Computed values

formula	space group	case	method	remark	volume [Å³/atom]	measured
tetragonal ThSbSe	P4/nmm, tetragonal	-	DFT-PBEsol	-	25.8	-
T′-La2PdO4	-	-	DFT-PBEsol	-	14.5	volume = 14.82 Å³/atom (diffraction)
hexagonal Sn6SiO8	P63mc, hexagonal	-	SevenNet-l3i5 (machine-learned potential)	-	19.1	volume = 18.77 Å³/atom (diffraction)
tetragonal FePtNi6	P4/mmm, tetragonal	-1.5% uniaxial strain along [001]	EAM (force field)	-	11.2	-
tetragonal ThSbS	P4/nmm, tetragonal	-	r2SCAN+SOC	-	25.2	-
In5AlSb6	Cm	-0.75% uniaxial strain along [010]	PET-OMat-S (machine-learned potential)	-	35.3	-
orthorhombic WMo	Cmmm, orthorhombic	-	EAM (force field)	-	15.8	-
K2GeF6	P-3m1	+1% uniaxial strain along [0001]	DFT-r2SCAN	-	14.0	unstrained K2GeF6 (P-3m1): volume = 14.13 Å³/atom (diffraction)
trigonal ZrWC	P3m1, trigonal	-	DFT-r2SCAN	-	14.4	-
hexagonal Zn2AsI	P-6m2, hexagonal	-	PET-MAD-S 1.6 (machine-learned potential)	-	22.6	-
orthorhombic H2HgGeO4	Pmc21, orthorhombic	-	MACE-MPA-0 (machine-learned potential)	-	10.3	-
rhombohedral GeSi3	R3m, rhombohedral	-0.75% biaxial strain in the (0001) plane	DFT-PBEsol	-	20.4	-
orthorhombic WTiO4	Cmmm, orthorhombic	+1% biaxial strain in the (010) plane	revPBE	-	11.4	-
orthorhombic CaZrPd2Pb	Cmmm, orthorhombic	at 2 GPa	PET-OMAD-S (machine-learned potential)	-	20.2	-
CuGeO2	P4/nmm	-	DFT (LDA)	-	13.5	-
orthorhombic MgZnSnO4	Imma, orthorhombic	at 6 GPa	PET-OMAD-S (machine-learned potential)	-	11.3	-
rhombohedral TiWN2	R-3m, rhombohedral	at 3 GPa	PET-OMAD-S (machine-learned potential)	-	9.5	-
Al2Ti	Immm	-	DFT-PBEsol	-	16.1	Al2Ti (Cmmm): volume = 16.09 Å³/atom (diffraction)
trigonal Hg6SSe5	P3m1, trigonal	-	DFT-PBE	-	30.2	-
Ba2CaSn3O9	Cmmm	-	DFT-PBEsol	-	13.7	-
orthorhombic Cd2HgTe3	Imm2, orthorhombic	-	DFT-PBE	-	36.5	-
orthorhombic Cs2Tl2Br3Cl3	Fmm2, orthorhombic	-	DFT-PBEsol	-	36.0	-
rhombohedral GaAlP2	R3m, rhombohedral	-	PET-OMAD-S (machine-learned potential)	-	20.3	-
orthorhombic AuAg3	Pmmn, orthorhombic	-1.2% uniaxial strain along [010]	EAM (force field)	-	16.8	-
orthorhombic InGaAs2	Aem2, orthorhombic	-1% uniaxial strain along [001]	PET-OMat-S (machine-learned potential)	-	26.5	-
BaSrHf2O6	P4/mmm	+2% biaxial strain in the (100) plane	PET-OMat-S (machine-learned potential)	-	14.9	-
hexagonal Cs2ThF6	P-62m, hexagonal	-	SevenNet-0 (machine-learned potential)	-	20.1	-
FeSi	Fm-3m	-	DFT (LDA)	not the ground state; doubtful	12.0	-
orthorhombic In2VPO8	Amm2, orthorhombic	+1.2% biaxial strain in the (001) plane	DFT-PBEsol	-	13.0	-
orthorhombic GeMoO5	Pmn21, orthorhombic	-	DFT-PBEsol	-	12.2	-
CdHgO2	P4/mmm	-	DFT-PBE	-	14.5	CdHgO2 (C2/m): volume = 15.04 Å³/atom (diffraction)
cubic ZrBr2	Fm-3m, cubic	-	PET-MAD-S 1.6 (machine-learned potential)	-	25.0	-